Simulation summary

compound & space group & case & theory & remark & result & experiment \\
\hline
LaWB4 & Pbam & (120) surface & r2SCAN & - & electron work function 2.73 eV & - \\
wurtzite MnS & - & - & r2SCAN+rVV10 & without LO-TO splitting & top zone-centre optical mode 310 cm^-1 & MnS (rock salt, Fm-3m): highest zone-centre phonon = 185 cm⁻¹ (infrared reflectance) \\
triclinic VO & No. 2 & - & SCAN & - & magnetic moment per atom 0.00 μB per atom & - \\
tetragonal BeSnSb$_{2}$ & No. 122 & - & HSE06+D3 & - & calculated smallest valence-to-conduction band separation at the same k-point 0.70 eV; density 5.81 g/cm3; energy above the convex hull of competing phases 18 meV/atom & - \\
orthorhombic HfPo$_{2}$O$_{6}$(1 1 0) slab & No. 71 & - & r2SCAN & perhaps lowered by a distortion & E$_{surf}$ 0.70 J/m^2 & - \\
triclinic CuHfZr$_{3}$Ta$_{3}$O$_{16}$ & No. 1 & - & r2SCAN & - & calculated smallest valence-to-conduction band separation at the same k-point 0.50 eV & - \\
tetragonal Cu$_{3}$AlTe$_{2}$I$_{2}$ & No. 115 & - & r2SCAN & - & mean atomic volume 27.4 Å^3/atom & - \\
rhombohedral ordered Ge$_{0.5}$Si$_{0.5}$(10$\bar{1}$7) slab & No. 166 & - & r2SCAN & may be polar & E$_{surf}$ 1.35 J/m^2 & - \\
monoclinic Hf$_{4}$Ni$_{4}$Ga$_{2}$SbAs & No. 5 & - & r2SCAN & - & bulk modulus B 147 GPa & - \\
tetragonal HfCuSi$_{2}$(1 1 1) slab & No. 129 & - & PBEsol & - & electron work function 4.46 eV & - \\
D019 Ti$_{3}$Ga(30$\bar{3}$1) slab & No. 194 & - & r2SCAN & - & electron work function 4.09 eV & - \\
tetragonal TlPb$_{2}$Br$_{5}$ & No. 140 & - & r2SCAN+rVV10 & - & shear modulus μ 13 GPa; elastic modulus (E) 33 GPa & - \\
triclinic Sn$_{17}$Ge$_{2}$ & No. 1 & - & r2SCAN & - & calculated band gap 0.00 eV & - \\
rhombohedral NOF$_{3}$ & No. 160 & - & r2SCAN+rVV10 & - & density 2.09 g/cm3; energy above the convex hull of competing phases 13 meV/atom; atomisation energy per atom 2.62 eV atom⁻¹ & - \\
rhombohedral CaAl$_{2}$O$_{4}$ & No. 146 & - & r2SCAN & - & shear modulus μ 30 GPa; elastic modulus (E) 75 GPa & - \\
rhombohedral TlBiTe$_{2}$ & No. 166 & - & HSE06 & - & calculated smallest valence-to-conduction band separation at the same k-point 0.67 eV & - \\